DFT results

| Compound | Space group | Case | Functional | Remark | Result | lab value |
|---|---|---|---|---|---|---|
| HgSe | P42/mnm | - | DFT-PBEsol | without LO-TO splitting | highest-frequency Γ mode without LO–TO splitting 181 cm-1 | HgSe (F-43m): highest zone-centre phonon 133 cm⁻¹ (90 K, Raman scattering) |
| Ni-Pt-Au compound NiPt2Au9 | C2/m | (001)-plane biaxial strain: +3% | EAM (force field) | - | energy relative to the unstrained structure 16.20 meV per atom; average of the two in-plane principal stresses (tension taken as positive) 4.873 GPa | - |